DFT-PBEsol gives Cd₃ZnTe₂Se₂ (space group Amm2) (-2.4% uniaxial strain along [001]) an average volume per atom of 29.4 Å³ per atom.
DFT-PBE predicts that Ta2O5 (space group Pmmn) (at 6 GPa) has an average volume per atom of 13.8 Å³ per atom. As measured, Ta2O5 (Pmmm) at ambient pressure has a volume of 12.73 Å³/atom (diffraction).